Computed values

With DFT-HSE06, we obtain for Zr4PtIn2Ga (space group P4/mmm) a calculated bandgap energy of 0.00 eV.
Calculations on Ta₃NbO₁₀ (space group P1) (+1.5% uniaxial strain along [100]) with GW (G₀W₀@PBEsol) yield a calculated bandgap energy of 4.42 eV.
With DFT-PBEsol, we obtain for Pb₃Ag₂Zn₂P₄ (space group P3̄m1) a calculated bandgap energy of 0.00 eV.
With HISS, we obtain for Au₂GaPb₂ (space group Cmc2₁) a calculated bandgap energy of 0.00 eV.
With DFT-HSE06, we obtain for NaCaLuF₆ (space group P3) a calculated bandgap energy of 9.61 eV.
With SCAN0, we obtain for CB₄Cl₆O (space group R3m) a calculated bandgap energy of 6.46 eV.
With DFT-r2SCAN, we obtain for Ta₃O₈ (space group Pmma) (+1.5% uniaxial strain along [010]) a calculated bandgap energy of 0.00 eV.
With MS0, we obtain for Ru₉O₁₀ (space group P1̄) a calculated bandgap energy of 0.00 eV.
With DFT-r2SCAN, we obtain for L12 Ni3Ge (space group Pm-3m) (at 9 GPa) a calculated bandgap energy of 0.00 eV.
Calculations on SrCuTeO₆ (space group P312) with DFT-r2SCAN yield a calculated bandgap energy of 0.00 eV.
With evGW@r2SCAN, we obtain for In₅Ga₃Se₇S (space group P3m1) (+2.4% biaxial strain in the (0001) plane, other dimensions held) a calculated bandgap energy of 1.31 eV.
Calculations on YbBiO4 (space group I41/amd) (on the lattice of YbVO4) with mBJ (remark: 4f levels left out) yield a calculated bandgap energy of 2.50 eV.
Calculations on C₄H₉NO₄Se (space group Pc) (+0.8% biaxial strain in the (001) plane) with rVV10 yield a calculated bandgap energy of 3.52 eV.
With DFT-r2SCAN, we obtain for LiNbO3-type zinc tin trioxide (-0.75% biaxial strain in the (11-20) plane) a calculated bandgap energy of 2.01 eV. Measurements on unstrained ZnSnO3 (R3c) find a band gap of 3.4 eV.
Calculations on wurtzstannite copper cadmium germanium sulfide (-1% biaxial strain in the (010) plane) with DFT-HSE06 yield a calculated bandgap energy of 1.84 eV. In the lab, unstrained Cu2CdGeS4 (orthorhombic wurtzite-like, Pmn21) shows a band gap of 2.05 eV (quoted from earlier experiment).
Calculations on TaW₄MoN₆ (space group P6̄m2) (+1.5% biaxial strain in the (11-20) plane) with DFT-PBEsol yield a calculated bandgap energy of 0.00 eV.